Computed values

ZnMg4Sr [No. 51], neutral Va(Sr), 48-atom simulation cell, with respect to the elemental phases | r2SCAN meta-GGA | formation enthalpy 2.2 eV
AgPd5P [No. 123], In(Ag), 1-in-4 replacement | BEEF-vdW | DOS within ~0.4 eV of EF 0.472 states/eV per atom
K2TeBr6 [No. 14], S(Br) (site 2 of 3), 1-in-24 replacement | DSH | calculated maximum gap around the Fermi energy 2.248 eV | net μ_spin per cell 1 μB | largest local magnetic moment (spin contribution) 0.251 μB; vs expt.: undoped K2TeBr6 (P21/c): optical gap = 2.17 eV (optical)
B2 PdAl [Pm-3m], W substituting for Pd, 1 in 16 | rev-vdW-DF2 | DOS within ~0.4 eV of EF 0.352 states/eV per atom
Rh2LaSi2N [No. 139], (100)-oriented surface, 6.0 Å thick | r2SCAN meta-GGA | vacuum work function 3.9 eV
Zn5Mn2, (001)-oriented slab, ~10 Å thick ({11-23} of the parent hexagonal lattice), outermost Mn replaced by Ni | HSE06 hybrid DFT | net magnetization 0.8 μB/atom
GaIn3Cu2 [No. 115], Sn(In) (site 2 of 3), 1-in-12 replacement | DFT (PBEsol) | energy of substitution -0.1 eV
GaCoRuSi [No. 216], neutral Ga(Si), supercell of 32 atoms | HSE06 hybrid DFT | DOS within ~0.4 eV of EF 0.217 states/eV per atom